Simulation summary

According to DFT-PBEsol, a neutral Co vacancy in Ru2CoPtAl4 (space group Cmmm) (32-atom cell, from the pure elements) has a defect formation enthalpy ΔH_f of 1.2 eV.
At the hybrid DFT (HSE06) level, the (110) surface of Heusler ZrNi2Ga (space group Fm-3m) (6.4 Å film) shows an E_vac − E_F of 3.8 eV.
According to N12-SX, CsPbCl₂Br(100) (space group P4/mbm) (7.7 Å film) has a calculated energy band gap of 3.8 eV. As measured, bulk CsPbCl2Br (alloy, Pnma) has a band gap of 2.88 eV.
According to DFT (r2SCAN), Mn replacing Hg (MnHg) in cinnabar-type HgO (1 in 12) (remark: doubtful: the moment doesn't fit the electron count, so bands are partly filled on this k-mesh) has a calculated largest energy gap near the Fermi level of 0.631 eV and a calculated energy of the lowest unoccupied state relative to the highest occupied state of 0.000 eV. Measurements on undoped HgO (Pnma) find a band gap of 2.19 eV (powder, photoconductivity).
According to SOGGA11, aluminum antimonide (AlSb) (space group F-43m) has a Voigt–Reuss–Hill shear modulus of 24.92 GPa, an isotropic Young's modulus in the Voigt–Reuss–Hill (VRH) scheme of 65.00 GPa, an elastic stiffness constant C11 of 78.25 GPa, an elastic stiffness constant C12 of 43.88 GPa, an elastic stiffness constant C44 of 31.96 GPa and a Γ-point frequency of the computational cell's topmost phonon branch of 343.6 cm^-1. Experiment gives AlSb (F-43m) a shear modulus of 31.9 GPa, a Young's modulus of 83 GPa (polycrystal, 298 K), a C11 of 89.39 GPa (sphalerite, 300 K, ultrasonic wave propagation), a C12 of 44.25 GPa (zincblende, 300 K) and a C44 of 41.55 GPa (sphalerite, 300 K, ultrasonic wave propagation).
According to DFT (LDA), a (010) slab of copper cadmium gallium sulfide (CuCd₂GaS₄) (space group Cm) (7.8 Å film) has a calculated minimum direct band gap of 1.019 eV.
At the SCAN+rVV10 level, potassium gallium selenide (KGaSe₂) (space group C2/c) shows a direction-averaged hole mass m_h (harmonic mean) of 1.058 mₑ.
At the DFT-PBEsol level, a (10-11) slab of Ti₄Ir₂Co intermetallic (space group R-3m) (10.9 Å film) shows an E_vac − E_F of 3.7 eV.
At the TPSSh level, Cd₄SeTe₃ (space group Cm) shows a calculated energy band gap of 1.2 eV.
At the DFT (r2SCAN) level, Hg₅SeTe₄(010) (space group Cm) (9.1 Å film) shows a shortest interatomic distance of 2.597 Å.
According to EV93, the (010) surface of PbS (space group P21/m) (6.0 Å film) has a calculated energy band gap of 1.3 eV. In experiments on bulk PbS (phase not stated), the band gap is 0.41 eV (direct, bulk).
According to DFT (r2SCAN), Sn replacing Al (SnAl) (site 1 of 2) in aluminum hafnium zirconium carbide (Al₄Hf₂ZrC₆) (space group R-3m) (1 in 16) has a N(E) within ~0.4 eV of E_F of 0.113 states/eV per atom.
According to rev-vdW-DF2, calcium ruthenium rhodium carbide (CaRuRhC₂) (space group I-4m2) (remark: doubtful: it includes the strain energy of another functional's geometry) has an E_form of 0.1 eV atom⁻¹.
At the DFT-PBEsol level, Hf substituting for Ti in Ti2Nb2C3N (space group R-3m) (1 in 8) shows a N(E) within ~0.4 eV of E_F of 0.341 states/eV per atom.
At the hybrid DFT (HSE06) level, Pb replacing Al (PbAl) (site 2 of 3) in InAl₃B₂As₆ (space group P1) (1 in 6) shows a calculated energy of the lowest unoccupied state relative to the highest occupied state of 0.000 eV.
According to DFT (LDA), a (11-20) slab of zinc selenide (ZnSe) (space group R3m) (4.0 Å film) has an E_vac − E_VBM of 6.0 eV. In the lab, ZnSe (F-43m) shows an ionisation energy of 6.82 eV (vacuum-cleaved surface).
At the optB88-vdW level, the (010) surface of Nb3WMo2 (space group Cm) (6.4 Å film) shows a calculated energy band gap of 0.0 eV.
At the hybrid DFT (HSE06) level, Mg₃AgZn₈ intermetallic (space group P3m1) shows a N(E) within ~0.4 eV of E_F of 0.196 states/eV per atom.
At the DFT-PBEsol level, a (11-20) slab of Ni₃Cu intermetallic (space group R-3m) (6.2 Å film) shows a N(E) within ~0.2 eV of E_F of 1.502 states/eV per atom, a spin polarization near the Fermi level of -71.22 % and a highest spin magnetic moment among all atomic sites of 0.771 μB.
According to DFT (LDA), NiSbTe(001) (space group P2₁3) (12.5 Å film) (remark: doubtful: it includes the strain energy of another functional's geometry) has a surface energy σ of 0.7 J/m2.
According to DFT-PBEsol, V₂GeO₆(100) (space group C2/m) (20.6 Å film) has a magnetic moment per atom of 0.2 μB per atom.
At the HSEsol level, copper molybdenum oxide (Cu₂MoO₅) (space group C2/m) (remark: doubtful) shows a calculated largest energy gap near the Fermi level of 2.697 eV.
According to DFT (LDA), a nanosheet of tin mercury selenide (SnHgSe₂) (space group R3m) (2 layers) has an energy of cleavage of 0.3 J/m2.
According to r2SCAN+rVV10, Hg substituting for Ag in AgAlS2 (space group P3m1) (1 in 9) has an energy of substitution of 1.1 eV.